{"formula": "cubic Sr2HfPtO6", "sg": "#225", "case": "at 5 GPa", "xc": "r²SCAN", "median photon energy of the optical transitions [eV]": 7.715}
{"formula": "monoclinic Mn3FeB3C", "sg": "#6", "case": "+2.4% biaxial strain in the (001) plane", "xc": "GGA-PBEsol", "density of states within about 0.2 eV of the Fermi energy [states/eV per atom]": 0.497, "spin polarization near E_F [%]": -45.87, "largest single-site spin moment (m_max) [μ_B]": 1.643, "strain energy [meV per atom]": 13.42, "average in-plane stress (tensile positive) [GPa]": 11.32}
{"formula": "fluorite-type PtAl2", "sg": "Fm-3m", "case": "-1% uniaxial strain along [111]", "xc": "LDA", "cell volume per atom [Å3/atom]": 17, "experiment": "unstrained PtAl2 (Fm-3m): volume 17.20 Å³/atom (diffraction)"}
{"formula": "hexagonal BaBi", "sg": "#194", "xc": "SCAN", "remark": "doubtful: it includes the strain energy of another functional's geometry", "formation energy [eV atom⁻¹]": -1.0}
{"formula": "orthorhombic MnFe3PtNi3", "sg": "#44", "case": "+1% biaxial strain in the (001) plane", "xc": "PET-OMat-S (machine-learned potential)", "cell volume per atom [Å3/atom]": 12}
{"formula": "monoclinic BiAs7S12", "sg": "#6", "case": "-0.8% biaxial strain in the (010) plane", "xc": "rVV10", "strain energy [meV per atom]": 0.434, "average in-plane stress (tensile positive) [GPa]": -0.381}
{"formula": "orthorhombic KBa2BiO5", "sg": "#71", "case": "-0.5% biaxial strain in the (010) plane", "xc": "SG4", "strain energy [meV per atom]": 0.599, "average in-plane stress (tensile positive) [GPa]": -0.856}
{"formula": "tetragonal Fe2AgSe2", "sg": "#139", "xc": "PET-OMat-S (machine-learned potential)", "softest optical mode frequency at q = 0 (negative if unstable) [cm⁻¹]": 14.29}
{"formula": "rhombohedral SbBS", "sg": "#166", "case": "on the lattice of SbBSe", "xc": "HSE", "computed band gap [eV]": 0.0}
{"formula": "tetragonal Pd4Cd3Al", "sg": "#139", "xc": "GGA-PBEsol", "remark": "without LO-TO splitting", "highest phonon wavenumber at q = 0 (without LO–TO splitting) [cm⁻¹]": 244}
{"formula": "cubic Na2LiNiH6", "sg": "#225", "xc": "r2SCAN+SOC", "density of states within about 0.2 eV of the Fermi energy [states/eV per atom]": 0.247}
{"formula": "hexagonal CaRh5", "sg": "#191", "xc": "LDA (VWN)", "density of states within about 0.2 eV of the Fermi energy [states/eV per atom]": 1.484}
{"formula": "cubic VO2", "sg": "#225", "xc": "TPSS", "remark": "doubtful: it includes the strain energy of another functional's geometry", "formation energy [eV atom⁻¹]": -2.1, "experiment": "VO2 (distorted TiO2 type, P21/c): formation enthalpy -2.48 eV/atom"}
{"formula": "trigonal NbPt3S3Se5", "sg": "#156", "xc": "LDA", "density of states within about 0.4 eV of the Fermi energy [states/eV per atom]": 0.349}
{"formula": "monoclinic ordered Al0.25In0.5Ga0.25P0.75Sb0.25", "sg": "#6", "case": "+0.8% biaxial strain in the (001) plane", "xc": "HSE", "cell volume per atom [Å3/atom]": 25}
{"formula": "FePt3Pd12", "sg": "P4/mmm", "case": "on the lattice of FePt3Ni12", "xc": "GGA-PBEsol", "spin polarization near E_F [%]": -3.41}
{"formula": "Cu2Ni2TeO6", "sg": "C2/m", "xc": "GGA-PBEsol", "net magnetic moment μ [μB/atom]": 0.4}
{"formula": "tetragonal ScZrN2", "sg": "#123", "xc": "WC", "remark": "doubtful: it includes the strain energy of another functional's geometry", "formation energy [eV atom⁻¹]": -2.3}
{"formula": "tetragonal KAlSe2", "sg": "#140", "case": "+1.2% biaxial strain in the (001) plane", "xc": "B3LYP", "computed band gap [eV]": 4.3}
{"formula": "hexagonal Gd2O3", "xc": "HSE", "remark": "doubtful: the k-points may have missed a band edge, or a crossing of bands", "computed band gap [eV]": 5.5, "experiment": "Gd2O3 (Ia-3): band gap 5.3 eV (approximate)"}
{"formula": "TiSn2NbSe8", "sg": "P3m1", "case": "-3% biaxial strain in the (0001) plane", "xc": "vdW-DF-cx", "density of states within about 0.4 eV of the Fermi energy [states/eV per atom]": 0.319}
{"formula": "rhombohedral Pd3SeS5", "sg": "#146", "xc": "r2SCAN+D3(BJ)", "cell volume per atom [Å3/atom]": 18}
{"formula": "Na2ScBiSe2S2", "sg": "P2/m", "case": "+1% biaxial strain in the (001) plane", "xc": "HSE", "energy at which optical absorption first reaches 10 per micrometre [eV]": 3.238, "optical reflectivity at a wavelength of 589 nm [%]": 23.05, "refractive index at 589 nm": 2.847, "Im(ñ) at 589 nm": 0.000, "refractive index at 193 nm": 1.491, "Im(ñ) at 193 nm": 2.115}
{"formula": "monoclinic Au6Ge5", "sg": "#12", "case": "on the lattice of Au6Sn5", "xc": "GGA-PBEsol", "density of states within about 0.4 eV of the Fermi energy [states/eV per atom]": 0.415}
{"formula": "orthorhombic LaSnO2Br", "sg": "#42", "xc": "GGA-PBEsol", "m_e* [m_e]": 0.73}
{"formula": "Al2Ga2N3As", "sg": "P3m1", "xc": "r²SCAN", "cell volume per atom [Å3/atom]": 13}
{"formula": "rhombohedral ordered ScIn0.5Ga0.5O3", "sg": "#148", "case": "R-3 order with 33% unlike pairs", "xc": "LDA", "remark": "doubtful: it includes the strain energy of another functional's geometry", "formation energy [eV atom⁻¹]": -2.9}
{"formula": "Sr5CaO6", "sg": "C2/m", "xc": "DD-RSH-CAM", "computed band gap [eV]": 6.3}
{"formula": "monoclinic Ag3In2", "sg": "#12", "xc": "HSE", "cell volume per atom [Å3/atom]": 21}
{"formula": "orthorhombic Zn2GaMg", "sg": "#51", "xc": "HSE", "remark": "doubtful: it includes the strain energy of another functional's geometry", "formation energy [eV atom⁻¹]": 0.0}
{"formula": "YFeO3", "sg": "P4mm", "xc": "r²SCAN", "remark": "not the ground state", "largest single-site spin moment (m_max) [μ_B]": 4.089, "energy per atom referenced to the R-3c structure [meV per atom]": 92.66}
{"formula": "ZrCo2Ga", "sg": "Fm-3m", "case": "on the lattice of ZrPd2Ga", "xc": "LDA", "density of states within about 0.2 eV of the Fermi energy [states/eV per atom]": 0.559, "⟨v_F⟩ [10⁵ m/s]": 2.976, "spin polarization near E_F [%]": 57.30, "largest single-site spin moment (m_max) [μ_B]": 0.587}